Computed values

With GGA-PBE, we obtain for LaCo<sub>10</sub>Ga<sub>3</sub> [Fmm2] a volume of 13.3 Å^3/atom.
Calculations on GeSi<sub>3</sub>O<sub>8</sub> [P3] (uniaxial [0001] strain of -0.8%) with MACE-MPA-0 (machine-learned potential) yield a volume of 16.7 Å^3/atom.
Calculations on Ga<sub>2</sub>S<sub>2</sub>Te [I4<sub>1</sub>md] (-1.2% (001) biaxial strain) with MACE-MPA-0+D3(BJ) (machine-learned potential) yield a volume of 25.2 Å^3/atom.
Calculations on matlockite-type BaFCl (at 2 GPa) with DFT-LDA yield a volume of 21.0 Å^3/atom. Experimentally, BaFCl (P4/nmm) at ambient pressure has a volume of 23.56 Å³/atom (diffraction).
With GGA-PBE, we obtain for HfTiSn<sub>2</sub>S<sub>8</sub> [C2/m] a volume of 23.3 Å^3/atom.
With r²SCAN, we obtain for Pb<sub>3</sub>SSe<sub>2</sub> [Immm] a volume of 28.5 Å^3/atom.
Calculations on ScAg<sub>4</sub> [I4/m] (at 6 GPa) with PET-OMat-S (machine-learned potential) yield a volume of 17.2 Å^3/atom. In experiments on ScAg4 (I4/m) at ambient pressure, the volume is 17.58 Å³/atom (diffraction).
Calculations on AlSc<sub>3</sub>O<sub>6</sub> [R3] (uniaxial [0001] strain of +3%) with GGA-PBE yield a volume of 11.2 Å^3/atom.
With rigid-ion Morse (force field), we obtain for Li<sub>6</sub>ZnO<sub>4</sub> [P4<sub>2</sub>/nmc] (+1.5% (001) biaxial strain) a volume of 9.2 Å^3/atom.
Calculations on NiN<sub>6</sub>H<sub>12</sub>O<sub>4</sub> [C2/m] (uniaxial [010] strain of +2.4%) with rev-vdW-DF2 yield a volume of 8.2 Å^3/atom.
Calculations on CdPbAs<sub>2</sub> [P-4m2] with PET-MAD-S 1.6 (machine-learned potential) yield a volume of 29.9 Å^3/atom.
With GGA-PBEsol, we obtain for NiRu [R-3m] a volume of 12.1 Å^3/atom.
Calculations on Sc<sub>3</sub>GaN<sub>4</sub> [P-6m2] with GGA-PBEsol yield a volume of 12.7 Å^3/atom.
Calculations on CsInClBr [P4mm] with GGA-PBEsol yield a volume of 31.7 Å^3/atom.
Calculations on zinc-blende GaP [F-43m] (-3% biaxial strain in the (001) plane) with GGA-PBE yield a volume of 20.1 Å^3/atom. In experiments on unstrained GaP (F-43m), the volume is 20.24 Å³/atom (diffraction).
Calculations on ZrSi<sub>2</sub>N<sub>4</sub> [Pm] with PET-MAD-S 1.6 (machine-learned potential) yield a volume of 12.2 Å^3/atom.
With MACE-MPA-0 (machine-learned potential), we obtain for Ge<sub>5</sub>SiN<sub>8</sub> [Pm] (uniaxial [010] strain of +0.5%) a volume of 12.3 Å^3/atom.
Calculations on Ti<sub>2</sub>NbCN<sub>2</sub> [Amm2] (+1% (100) biaxial strain) with GGA-PBEsol yield a volume of 10.1 Å^3/atom.
With GGA-PBEsol, we obtain for Pb<sub>5</sub>STe<sub>4</sub> [I4/mmm] (+1% (001) biaxial strain) a volume of 32.6 Å^3/atom.
Calculations on KTaO3 [Pm-3m] (+2.4% biaxial strain in the (111) plane) with GGA-PBEsol yield a volume of 13.1 Å^3/atom. Measurements on unstrained KTaO3 (Pm-3m) find a volume of 12.69 Å³/atom (298 K, diffraction).
With GGA-PBEsol, we obtain for Ti3MoSi3Ge [Pmm2] (+1.6% biaxial strain in the (100) plane) a volume of 14.7 Å^3/atom.
With Vashishta (force field), we obtain for zinc-blende SiC (+1.5% (110) biaxial strain) a volume of 10.6 Å^3/atom. Measurements on unstrained SiC (F-43m) find a volume of 10.35 Å³/atom (diffraction).
Calculations on PtCu<sub>3</sub>Al<sub>8</sub> [C222] (+1.5% (001) biaxial strain) with GGA-PBE yield a volume of 15.6 Å^3/atom.
With PET-OMAD-S (machine-learned potential), we obtain for Ag3NbSe4 [Imm2] a volume of 25.6 Å^3/atom.
Calculations on V<sub>4</sub>P<sub>2</sub>O [P-6m2] with GGA-PBEsol yield a volume of 12.7 Å^3/atom.
With DFT-LDA, we obtain for Pb<sub>2</sub>Sn<sub>2</sub>Se<sub>3</sub>S [I4/mmm] (at 1 GPa) a volume of 25.6 Å^3/atom.
With rev-vdW-DF2, we obtain for SnCdSeTe [Pmn2<sub>1</sub>] a volume of 29.9 Å^3/atom.
With PET-OMAD-S (machine-learned potential), we obtain for SrSnO<sub>2</sub> [P2<sub>1</sub>/m] a volume of 20.1 Å^3/atom.
With DFT-LDA, we obtain for Ge<sub>3</sub>Si [P3m1] (uniaxial [0001] strain of -1.5%) a volume of 20.9 Å^3/atom.
With r²SCAN, we obtain for WTa<sub>3</sub>Si<sub>2</sub>Ge<sub>2</sub> [Pm] a volume of 16.1 Å^3/atom.
Calculations on antiperovskite Fe<sub>3</sub>PdN (+1.2% (001) biaxial strain) with GGA-PBE yield a volume of 11.7 Å^3/atom.
With MACE-MPA-0 (machine-learned potential), we obtain for PbCl<sub>2</sub> [Fm-3m] (uniaxial [110] strain of -1.5%) a volume of 29.2 Å^3/atom. As measured, unstrained PbCl2 (Pnma) has a volume of 25.91 Å³/atom (diffraction).